- O2 Sr1 (I4/mmm, No. 139): BEEF-vdW, with its ensemble's spread enthalpy of formation -1.95 eV per atom [experiment: formation enthalpy = -633.4 kJ/mol (298 K)]
- YAl2 (Fd-3m), on the r2SCAN structure: RPA enthalpy of formation -0.60 eV per atom [experiment: formation enthalpy = -151 kJ/mol (298 K)]
- Co3 O4 (Fd-3m, No. 227): BLYP enthalpy of formation -1.16 eV per atom [experiment: formation enthalpy = -216.3 kcal/mol (spinel, 298 K)]
- γ′-Ni3Al (Pm-3m, No. 221): rev-vdW-DF2 enthalpy of formation -0.44 eV per atom [experiment: formation enthalpy = -37.5 kcal/mol (L1_2)]
- Mn3 O8 Ta2 (I41/a, No. 88): rVV10 enthalpy of formation -2.33 eV per atom
- TmPt3 (Pm-3m): optB88-vdW enthalpy of formation -1.13 eV per atom [experiment: formation enthalpy = -0.9442 eV/atom (powder, direct synthesis calorimetry)]
- lacunar spinel AlV4S8 (F-43m, No. 216): rev-vdW-DF2 enthalpy of formation -1.09 eV per atom
- defect chalcopyrite HgGa2Se4: HSE06, corrected for spin-orbit coupling enthalpy of formation -0.63 eV per atom
- powellite (CaMoO4): r2SCAN0 enthalpy of formation -2.70 eV per atom [experiment: formation enthalpy = -372.3 kcal/mol (298 K)]
- L12 YPt3 (Pm-3m, No. 221): LAK enthalpy of formation -1.01 eV per atom [experiment: formation enthalpy = -347.6 kJ/mol (direct synthesis calorimetry)]
- B33 ZrPd: r2SCAN-L enthalpy of formation -0.62 eV per atom [experiment: ZrPd (Cm): formation enthalpy = -122.6 kJ/mol (high-temperature mixing calorimetry at 1400 K)]
- Cd4P2I3 (Pbca): BEEF-vdW enthalpy of formation -0.36 eV per atom
- double perovskite Ba2MgWO6 (Fm-3m): SCAN enthalpy of formation -3.02 eV per atom
- orthorhombic PdSe2: optB86b-vdW enthalpy of formation -0.27 eV per atom
- Ag1 Se2 Tl1 (P-31m, No. 162): r2SCAN+rVV10 enthalpy of formation 0.07 eV per atom
- cubic perovskite RbCaF3: revTPSS enthalpy of formation -3.42 eV per atom
- pyrite-type MnTe2 (Pa-3): DFT (LDA) enthalpy of formation -0.08 eV per atom [experiment: formation enthalpy = -124.7 kJ/mol (powder, 298 K, EMF with liquid electrolyte)]
- Ga1 P1: DFT-PBE enthalpy of formation -0.43 eV per atom [experiment: formation enthalpy = -100 kJ/mol (298 K, thermochemical tables)]
- Al1 Cl3 (C2/m, No. 12): vdW-DF-cx enthalpy of formation -1.72 eV per atom [experiment: formation enthalpy = -704.3 kJ/mol (298.15 K, evaluated thermochemical table)]
- almandine (Fe3Al2Si3O12): RPBE enthalpy of formation -2.05 eV per atom [experiment: formation enthalpy = -5265.5 kJ/mol, or -2.7287 eV/atom (almandine, 298 K, assessed for consistency with phase equilibria)]
- Cs2 Hg1 Se2 (Pbam, No. 55): rVV10 enthalpy of formation -0.89 eV per atom
- Ce1 Cl1 Mo1 O4 (Pc, No. 7): DFT-r2SCAN enthalpy of formation -2.73 eV per atom
- Sn3 Zr5 (P63/mcm, No. 193): r2SCAN0 enthalpy of formation -0.71 eV per atom [experiment: formation enthalpy = -569.6 kJ/mol (direct synthesis calorimetry)]
- hexagonal Pd2Ge (P-62m, No. 189): rev-vdW-DF2 enthalpy of formation -0.53 eV per atom
- rocksalt CsH (Fm-3m, No. 225): r2SCAN+D3 enthalpy of formation -0.29 eV per atom [experiment: formation enthalpy = -50 kJ/mol (cubic)]
- C2 Ca1 (I4/mmm, No. 139): BLYP enthalpy of formation -0.20 eV per atom [experiment: formation enthalpy = -59.8 kJ/mol, or -0.207 eV/atom (C11, 298 K)]
- A15 V3Sn (Pm-3n): HSEsol enthalpy of formation -0.39 eV per atom [experiment: formation enthalpy = -66.9 kJ/mol, or -0.173 eV/atom (cubic, 298 K)]
- Tm2CdS4 thiospinel: HSE06+D3 enthalpy of formation -1.94 eV per atom
- Si2 Th3 (P4/mbm, No. 127): DFT-PBE enthalpy of formation -0.67 eV per atom [experiment: formation enthalpy = -279.6 kJ/mol, or -0.5796 eV/atom (298 K)]
- Cl2 Cu1 O2 Sr2 (I4/mmm, No. 139): HSEsol enthalpy of formation -2.29 eV per atom
- 2H-SnS2: vdW-DF2 enthalpy of formation -0.35 eV per atom [experiment: formation enthalpy = -150 kJ/mol (298 K, thermochemical tables)]
- Ba2TiGe2O8 (Cmm2): r2SCAN+D4 enthalpy of formation -2.73 eV per atom